r²SCAN run on FeNi3B4 (Pm), Co substituting for Fe, 1 in 4 finished: density of states within about 0.4 eV of the Fermi level = 0.324 states/eV per atom, spin polarisation near the Fermi level = -6.60 %, net spin moment of the cell = 4.301 μB, largest spin moment on one atom = 1.635 μB
HSE06 run on BaScO2I (Cmcm), neutral Ba vacancy, 30-atom cell finished: theoretical widest gap near the Fermi level = 2.537 eV, theoretical gap between filled and empty levels = 1.704 eV
PBEsol run on (11-20)-oriented Zn3SSeTe surface (P3m1), 6.1 Å thick film finished: electron affinity = 3.76 eV
PBEsol run on zinc tantalum oxide (ZnTa2O6) (C2) finished: volume = 12.4 Å³ per atom [lab value: ZnTa2O6 (Pbcn): volume = 11.32 Å³/atom (diffraction)]
PET-MAD-S 1.6 (machine-learned potential) run on V3BiSb (R-3m) finished: volume = 18.3 Å³ per atom
PBEsol run on Hf3ZrC2N2 (I4/mmm), S dopant on a N site (S_N), 1 out of 8 (remark: doubtful: two programs disagree under PBEsol) finished: substitution energy = 2.18 eV
PBE+D3(BJ) run on Sb2Se3 (Pnma) finished: volume = 26.4 Å³ per atom [lab value: volume = 26.92 Å³/atom (diffraction)]
PBEsol run on In4Ga4As4Bi3Sb (R3m) finished: volume = 29.5 Å³ per atom
LDA run on CaCdBr4 (P2/m), sheet, 3 layers finished: cleavage energy = 0.14 J/m²
LDA run on magnesium zinc oxide (MgZnO2) (Cmmm) finished: theoretical band gap = 1.83 eV [lab value: Mg0.5Zn0.5O (alloy): band gap = 4.5 eV (film, metastable solid solution)]
PBE+D3(BJ) run on SnPtS2Se2 (C2/m), sheet, 1 layer finished: mean distance to the nearest neighbour = 2.471 Å, height between the outermost atoms = 2.903 Å, lattice constant a = 3.689 Å, lattice constant b = 6.375 Å
PET-OMAD-S+D3(BJ) (machine-learned potential) run on InSbSeTe2 (R3m) finished: bulk modulus = 47 GPa
PBEsol run on beta-Mg2P2O7 (C2/m), Ge dopant on a P site (Ge_P), 16.7% Ge doping finished: lattice constant a = 6.425 Å, lattice constant b = 8.381 Å, lattice constant c = 4.605 Å, mean distance from the doped site to its 4 nearest neighbours = 1.746 Å, change in volume per atom = 2.721 %
SevenNet-l3i5 (machine-learned potential) run on niobium platinum silicide (NbPt2Si3) (Pmc21), Ta dopant on a Nb site (Ta_Nb), 1 out of 4 finished: substitution energy = 0.19 eV
vdW-DF-cx run on titanium molybdenum silicide (TiMoSi2) (P21/m), (100) slab, 9.7 Å thick film finished: density of states within about 0.2 eV of the Fermi level = 0.701 states/eV per atom
RPBE run on (100)-oriented β-Ga2O3 surface, 18.2 Å thick film finished: theoretical band gap = 2.10 eV [lab value: bulk Ga2O3 (β, C2/m): optical gap = 4.7 eV (single crystal, (100) face, UV transmission)]